compound & space group & case & theory & remark & result & measured \\
\hline
As1 Cr1 Mn1 P1 & No. 156 & - & GGA-PBE & - & net magnetic moment 1.0 μB/atom & - \\
Al1 Ga1 N2 & No. 31 & at a pressure of 6 GPa & HSE06@PBE & - & calculated band gap 4.5 eV & - \\
Ag1 I5 Li4 & No. 139 & - & PET-MAD-S 1.6 (machine-learned potential) & - & elastic constant C44 15.93 GPa & - \\
Al2 In1 O8 Sc1 Sn2 & No. 6 & at a pressure of 3 GPa & GGA-PBE & doubtful & mean electron effective mass 0.70 m_e & - \\
Ge1 O8 Si3 & No. 160 & - & GGA-PBEsol & - & formation energy -2.5 eV/atom & - \\
Na2 Nb1 O6 Ta1 & No. 83 & - & MACE-MPA-0 (machine-learned potential) & - & shear modulus (Hill average) 100.6 GPa; Young's modulus (Hill average) 240.6 GPa; elastic constant C11 213.2 GPa; elastic constant C12 68.97 GPa; elastic constant C13 64.78 GPa; elastic constant C33 405.5 GPa & - \\
Mg1 Sn1 Te2 & No. 187 & - & rev-vdW-DF2 & - & lattice constant a 4.535 Å; lattice constant c 17.83 Å; density 4.166 g/cm³; mean distance to the nearest neighbour 2.850 Å; shortest distance from Mg to its first shell of neighbours 2.698 Å; longest distance from Mg to its first shell of neighbours 2.985 Å & - \\
zircon-type LaPO4 & - & - & GGA-PBEsol & - & calculated smallest direct gap 5.032 eV & LaPO4 (P21/c): optical gap 8.0 eV (host exciton creation energy near 10 K) \\
BaCaF2I2 & R3m & - & GGA-PBE & doubtful: it includes the strain energy of another functional's geometry & formation energy -2.8 eV/atom & - \\
Cr2 Mo1 N4 W1 & No. 25 & - & GGA-PBEsol & - & net magnetic moment 0.2 μB/atom & - \\
Nb1 Se4 Ti1 & No. 115 & - & GGA-PBE & - & volume 22 Å³/atom & - \\
Ag3In4 & Amm2 & - & GGA-PBE & - & density of states within about 0.2 eV of the Fermi level 0.371 states/eV per atom & - \\